First-principles data

Task: estimate the PET-OMat-S+D3(BJ) (machine-learned potential) result for ordered AlP$_{0.5}$As$_{0.25}$Sb$_{0.25}$ (Pm, No. 6).
Answer: ΔE$_{f}$ -0.35 eV atom⁻¹

Task: estimate the PBEsol result for MgZn$_{2}$O$_{3}$ (Cm, No. 8) (+1.2% biaxial strain in the (100) plane).
Answer: conduction-band effective mass 0.21 m_0

Q: What does r2SCAN+D3(BJ) give for beryllium (P6$_{3}$/mmc, No. 194)?
A: The bulk modulus B is 129 GPa.
As measured, it has a bulk modulus of 112 GPa (hcp, single crystal, ultrasonic).

Task: estimate the PET-OMat-S+D3(BJ) (machine-learned potential) result for a two-dimensional crystal of Hf$_{2}$TiS$_{3}$Se$_{3}$ (remark: without LO-TO splitting).
Answer: highest optical phonon frequency at Γ 327 cm-1

Task: estimate the PBEsol result for ordered MnS$_{0.5}$Se$_{0.5}$ (R$\bar{3}$m, No. 166) (+2.4% biaxial strain in the (11-20) plane) (remark: not the ground state).
Answer: net magnetic moment μ 2.13 μB/atom

Q: What does PBE give for V2O3 (Pnma)?
A: The average volume per atom is 9.4 Å³/atom.
In experiments on V2O3 (R-3c), the volume is 9.86 Å³/atom (diffraction).

Q: What does LDA give for B2 CoFe (remark: doubtful: it includes the strain energy of another functional's geometry)?
A: The relative energy vs. the Cmmm polymorph is -41.18 meV/atom.

Q: What does LDA (VWN) give for AlBNAs (P-6m2) (+1% biaxial strain in the (0001) plane, other dimensions held)?
A: The computed band gap is 0.55 eV.

Q: What does PBEsol give for Ta2O5 (Pmm2)?
A: The hole effective mass m$_{h}$* harmonically averaged over directions is 1.839 m_0.

Q: What does PBE give for a sheet of Bi2P2SeTe2S3?
A: The computed lowest direct bandgap is 0.925 eV.

Task: estimate the MACE-MPA-0 (machine-learned potential) result for Ni6GeSi2 (P-62m).
Answer: bulk modulus B 193 GPa

Q: What does PBEsol give for ordered Sc$_{0.5}$Ga$_{0.5}$BN$_{2}$ (Amm2, No. 38) (+1% uniaxial strain along [010])?
A: The average volume per atom is 9.0 Å³/atom.